[r2SCANh] hexagonal BeSe (space group P6_3/mmc): cell volume per atom = 14.8 Å3/atom
[r2SCAN] orthorhombic Ca4La4IrPd31Al8 (space group Pmmm), interstitial B: B–host binding energy for a single guest atom = 3.16 eV, excess volume of the cell with one added B atom over the pristine cell = 6.0 Å³, ΔM_tot of the cell on adding one B atom = 1.27 μB
[r2SCAN] Ba5O4 (space group I4/m), (001) surface: E_surf = 0.26 J/m²
[r2SCAN+U] (010) monoclinic Li2FeAlO4 surface (space group Pc): IP = 5.72 eV
[HSE06] trigonal Hf3Pt2CuInGe2 (space group P3m1): computed smallest direct gap = 1.44 eV, bandgap calculated with spin–orbit coupling (SOC) = 0.82 eV
[r2SCAN] (10-11) rhombohedral La2Ru3Os surface (space group R-3m) (remark: on (10−11), C next to La and Ru, H to Ru): dissociative adsorption barrier of gas-phase CH4 (r2SCAN) = 0.42 eV, Ea(CH4* dissociation, r2SCAN) = 0.55 eV, ETS(CH4 dissociation, r²SCAN) = 0.42 eV
[r2SCAN] orthorhombic HgAl4 (space group Pmmn): net magnetic moment μ = 0.00 μ_B/atom
[r2SCAN] orthorhombic Ba2Sr2Ti2Nb4O13 (space group Fmm2): formation energy = -3.00 eV per atom
[r2SCAN] cubic Gd2Ni2O7 (space group Fd-3m) (remark: the magnetic order is undecided): net magnetic moment μ = 0.00 μ_B/atom
[r2SCAN+rVV10] (010) monoclinic Pb2AcIBrF5 surface (space group C2): E_surf = 0.15 J/m²
[r2SCAN] cubic Fe4AlSi3 (space group Im-3m), neutral vacancy on the Fe sublattice, Fe-rich: defect formation energy = 0.88 eV
[HSE06] orthorhombic MgCd2BeS4 (space group Pmn2_1): computed Eg = 3.26 eV
[r2SCAN] (11-20) rhombohedral ZnWN2 surface (space group R3m): vacuum work function = 4.19 eV
[r2SCAN] tetragonal Ni5PtZn2 (space group P-4m2): elastic shear modulus = 78 GPa, Young's modulus E = 206 GPa
[r2SCAN] tetragonal SrCu2Ge2 (space group I4/mmm): net magnetic moment μ = 0.00 μ_B/atom
[r2SCAN+rVV10] trigonal GaAl5P6 (space group P31m): net magnetic moment μ = 0.00 μ_B/atom
[r2SCAN+rVV10] tetragonal Ta4SiTe4 (space group P4/m), no spin: cell volume per atom = 29.5 Å3/atom; vs measured: Ta4SiTe4 (Pbam): volume = 25.67 Å³/atom (diffraction)
[a learned potential, on a structure that the potential relaxed and DFT didn't] tetragonal V44Bi (space group I4/mmm): volume after relaxation with a machine-learning interatomic potential instead of DFT = 13.84 Å3/atom, formation energy from a machine-learning potential on its own relaxed structure without DFT relaxation = 0.001 eV per atom, MLIP energy above competing phases (MLIP-relaxed structure, no DFT relaxation) = 1 meV atom⁻¹
[r2SCAN+rVV10] InGa2Se3 (space group P-31m), (0001) surface: E_surf = 0.12 J/m²
[r2SCAN+rVV10] orthorhombic SrGa2Se4 (space group Cccm): formation energy = -1.23 eV per atom
[r2SCAN] cubic IrGa (space group P2_13): density ρ = 15.14 g/cm3, formation energy ΔEcp relative to the most competing phases = 17 meV atom⁻¹, cohesive energy = 5.38 eV per atom
[r2SCAN] tetragonal Mo5Si3 (space group I4/mcm), (001) surface, slab: large: oxygen adsorption energy calculated with the r²SCAN functional = -1.45 eV
[r2SCAN] rhombohedral Pt2Ti13N12 (space group R-3m): elastic shear modulus = 139 GPa, Young's modulus E = 357 GPa
[r2SCAN] orthorhombic Pb3BiIr4O14 (space group Pmma): cell volume per atom = 12.4 Å3/atom